Task: estimate the optPBE-vdW result for orthorhombic chromium aluminum boride (Cr3Al2B2) (Cmmm, orthorhombic) (+2% (001) biaxial strain) (remark: not the ground state).
Answer: density of states within about 0.2 eV of the Fermi level 0.661 states/eV per atom, spin polarisation near the Fermi level -16.90 % and largest spin moment on one atom 2.207 μB

Task: estimate the SevenNet-l3i5 (machine-learned potential) result for tetragonal lanthanum nickel gold silicide (La2Ni4AuSi3) (P-4m2, tetragonal).
Answer: formation energy -0.68 eV per atom

Task: estimate the PET-OMat-S (machine-learned potential) result for half-Heusler NiMnSb (F-43m, cubic) (+1.5% (001) biaxial strain).
Answer: energy relative to the unstrained cell 3.789 meV/atom and mean in-plane stress, positive in tension 2.381 GPa

Task: estimate the PBEsol+DMFT result for CsMnBr3 (P63/mmc) (-2% biaxial strain in the (0001) plane) (remark: not the ground state).
Answer: largest lasting moment of a d shell in the paramagnet 4.844 μB and largest instantaneous moment of a d shell 4.860 μB

Q: What does PET-OMat-S (machine-learned potential) give for tetragonal strontium iron tantalum oxide (Sr2FeTaO6) (P4/mmm, tetragonal) (+3% (001) biaxial strain)?
A: The energy relative to the unstrained cell is 23.11 meV/atom and the mean in-plane stress, positive in tension is 8.956 GPa.

Q: What does PBEsol+DMFT give for trigonal VSn4S8Se2 (P3m1, trigonal)?
A: The theoretical band gap is 0.00 eV.

Task: estimate the MACE-MPA-0 (machine-learned potential) result for trigonal sodium lithium yttrium phosphide (NaLi2YP2) (P-3m1, trigonal).
Answer: bulk modulus 52 GPa

Task: estimate the BEEF-vdW result for orthorhombic Mn-Au compound MnAu5 (Pmmn, orthorhombic) (+2.4% (100) biaxial strain).
Answer: density of states within about 0.4 eV of the Fermi level 0.387 states/eV per atom, spin polarisation near the Fermi level -27.54 % and largest spin moment on one atom 4.018 μB

Q: What does SevenNet-0 (machine-learned potential) give for rhombohedral Sc4SeO2 (R-3m, rhombohedral) (remark: doubtful: it relaxed to a cell whose proportions differ from the given one's by over 8%)?
A: The elastic constant C44 is 40.37 GPa, the Poisson's ratio (Hill average) is 0.397, the longitudinal speed of sound in a polycrystal is 7.187 km/s, the transverse speed of sound in a polycrystal is 2.966 km/s and the elastic Debye temperature is 405.0 K.

Task: estimate the MACE-MPA-0+D3(BJ) (machine-learned potential) result for monoclinic C3H2F6O4S2 (P21, monoclinic).
Answer: volume 13.6 Å³ per atom
When it is measured, the volume is 13.13 Å³/atom (294 K, diffraction).

Q: What does r2SCAN give for triclinic Fe-Co-Pd compound FeCo3Pd (P-1, triclinic) (P-1 ordered phase, 75% dissimilar pairs)?
A: The theoretical band gap is 0.00 eV.

Q: What does MACE-MPA-0 (machine-learned potential) give for tetragonal Zr-Fe-Ni compound Zr6FeNi (I4/mmm, tetragonal)?
A: The lowest optical phonon at the zone centre (negative if imaginary) is 66.38 cm⁻¹.

Task: estimate the r2SCAN result for orthorhombic potassium silver fluoride (KAgF2) (Pmma, orthorhombic) (remark: doubtful).
Answer: lattice constant c 6.154 Å

Task: estimate the PBEsol result for Cd2ZnS2Se (P3m1) (at 4.5 GPa).
Answer: mean electron effective mass 0.11 electron masses

Q: What does rVV10 give for hexagonal close-packed Ar (P = 4 GPa)?
A: The hole mass (harmonic mean over directions) is 1.642 m_e.

Q: What does r2SCAN give for monoclinic Ba4Au2AsP (P2/m, monoclinic)?
A: The bulk modulus is 27 GPa.

Q: What does rev-vdW-DF2 give for monoclinic ScBN2 (C2/m, monoclinic)?
A: The volume is 9.2 Å³ per atom.

Q: What does r2SCAN give for cubic Pt-Li compound PtLi7 (Fm-3m, cubic) (+1% (001) biaxial strain)?
A: The energy relative to the unstrained cell is 0.242 meV/atom and the mean in-plane stress, positive in tension is 0.248 GPa.

Task: estimate the rVV10 result for C28H24N2O4Se4 (P-1) (remark: doubtful).
Answer: mean electron effective mass 2.00 electron masses

Task: estimate the r2SCAN result for güggenite (MgCu2O3).
Answer: lattice constant a 4.018 Å, lattice constant b 9.349 Å, lattice constant c 3.170 Å, density 5.561 g/cm³, mean distance to the nearest neighbour 1.936 Å and shortest distance from O to its first shell of neighbours 1.905 Å
Experiment gives MgCu2O3 (Pmmn) a = 4, b = 9.35, c = 3.19 Å (diffraction, on the paper's own axes).

Q: What does HSE03 give for hexagonal cesium cobalt chloride (CsCoCl3) (P63/mmc, hexagonal) (+2.25% (0001) biaxial strain)?
A: The net magnetic moment is 0.60 μB per atom.

Task: estimate the HSE06+D3 result for monoclinic C3BrN (P21/m, monoclinic) (P = 8 GPa).
Answer: longest distance from C to its first shell of neighbours 1.345 Å and change in volume -31.76 %

Task: estimate the PET-OMat-S (machine-learned potential) result for Ti5TaRu6 (Cmmm) (-3% biaxial strain in the (100) plane).
Answer: volume 14.3 Å³ per atom

Task: estimate the PBEsol result for triclinic InSbS4 (P-1, triclinic).
Answer: formation energy -0.28 eV per atom